{"compound": "smithsonite (ZnCO3)", "space_group": "R-3c", "expt.": "bulk modulus = 124 GPa", "method": "AM05, Reuss's bound, as under hydrostatic pressure", "B0 [GPa]": 118}
{"compound": "anatase TiO₂", "expt.": "volume = 12.01 Å³/atom (diffraction)", "method": "HSEsol", "V/N [Å3/atom]": 11.1}
{"compound": "K₂Mn(SO₄)₂·2H₂O", "space_group": "P-1, #2", "method": "HSEsol", "site-resolved spin magnetic moment of Mn [Bohr magnetons]": 4.25}
{"compound": "perovskite KCuF₃", "space_group": "I4/mcm, #140", "method": "r2SCAN+U", "remark": "in its own antiferromagnetic order", "total magnetic moment per atom [μB per atom]": 0.00}
{"compound": "TlAgTe2", "space_group": "I-4m2", "expt.": "formation enthalpy = -62.1 kJ/mol (298 K, EMF)", "method": "revPBE", "formation energy per atom [eV/atom]": -0.04}
{"compound": "NiCO₃", "space_group": "R-3c, #167", "method": "B3LYP", "theoretical band gap [eV]": 5.14}
{"compound": "Fe₄O₅", "space_group": "Cmcm, #63", "expt.": "bulk modulus = 201 GPa (high-pressure Fe4O5, powder, 300 K, synchrotron XRD in diamond-anvil cell)", "method": "DFT-PBEsol", "B0 [GPa]": 190}
{"compound": "GdRh2Si2", "space_group": "I4/mmm", "method": "vdW-DF3-opt2", "V/N [Å3/atom]": 16.4}
{"compound": "infinite-layer LaNiO₂", "method": "r2SCAN+D4", "site-resolved spin magnetic moment of Ni [Bohr magnetons]": 0.96}
{"compound": "Mn2SiO4", "space_group": "Pnma", "expt.": "ordered moment = 2.56 μB (tephroite, single crystal, for Mn, 20 K, M1 site, antiferromagnetic component, in applied magnetic field, polarized neutron diffraction)", "method": "DFT-PBEsol", "site-resolved spin magnetic moment of Mn [Bohr magnetons]": 4.08}
{"compound": "IrAs3", "space_group": "Im-3", "expt.": "bulk modulus = 150 GPa (skutterudite)", "method": "revPBE+D3", "B0 [GPa]": 147}
{"compound": "alpha-MoSi2", "space_group": "I4/mmm", "expt.": "C33 = 514.5 GPa, C44 = 204.2 GPa, C66 = 193.6 GPa", "method": "r2SCAN0", "elastic constant C33 [GPa]": 589, "elastic constant C44 [GPa]": 238, "elastic constant C66 [GPa]": 222}
{"compound": "K2Au2SnS4", "space_group": "P-1", "method": "SCAN", "lattice parameter a [Å]": 7.311, "unit-cell parameter b [Å]": 8.205, "c-axis lattice parameter [Å]": 9.224, "unit-cell parameter α [deg]": 71.87, "unit cell parameter beta [deg]": 82.65, "angle between the a and b axes [deg]": 69.02}
{"compound": "Na2ZnGe2S6", "space_group": "Cc", "expt.": "volume = 22.68 Å³/atom (293 K, diffraction)", "method": "BLYP", "remark": "it relaxed far from the starting structure", "V/N [Å3/atom]": 26.2}
{"compound": "CoSb3", "space_group": "Im-3", "system": "on the r2SCAN structure", "expt.": "band gap = 0.23 eV (skutterudite)", "method": "r2SCAN0", "theoretical direct band gap [eV]": 1.58}
{"compound": "Hg₃AsS₄Br", "space_group": "P6₃mc, #186", "method": "DFT-HSE06", "theoretical direct band gap [eV]": 2.69}
{"compound": "beta-NbPt₃", "expt.": "b = 5.537 Å (on the paper's own axes)", "method": "rVV10", "lattice parameter a [Å]": 4.981, "unit-cell parameter b [Å]": 5.663, "c-axis lattice parameter [Å]": 9.493, "unit cell parameter beta [deg]": 100.66}
{"compound": "Na5Al3F14", "space_group": "P4/mnc", "expt.": "formation enthalpy = -7580 kJ/mol, or -3.57 eV/atom (298 K, thermochemical tables)", "method": "B3LYP", "formation energy per atom [eV/atom]": -3.55}
{"compound": "211 MAX phase Cr₂AlC", "method": "r2SCANh", "total magnetic moment per atom [μB per atom]": 0.03}
{"compound": "L12 CrPt₃", "space_group": "Pm-3m, #221", "method": "revPBE", "formation energy per atom [eV/atom]": -0.27}
{"compound": "rock-salt RbF", "space_group": "Fm-3m", "expt.": "formation enthalpy = -549.3 kJ/mol (298 K)", "method": "rev-vdW-DF2", "formation energy per atom [eV/atom]": -2.79}
{"compound": "SrGa2S4", "space_group": "Fddd", "method": "PBE0", "theoretical direct band gap [eV]": 4.73}
{"compound": "rock-salt MgS", "space_group": "Fm-3m", "expt.": "volume = 17.61 Å³/atom (diffraction)", "method": "revPBE+D3", "V/N [Å3/atom]": 16.8}
{"compound": "geikielite (MgTiO3)", "space_group": "R-3", "expt.": "bulk modulus = 161 GPa (single crystal, high-pressure single-crystal X-ray diffraction)", "method": "PET-OMAD, Reuss's bound at 300 K, on a structure that the potential relaxed and DFT didn't", "B0 [GPa]": 156}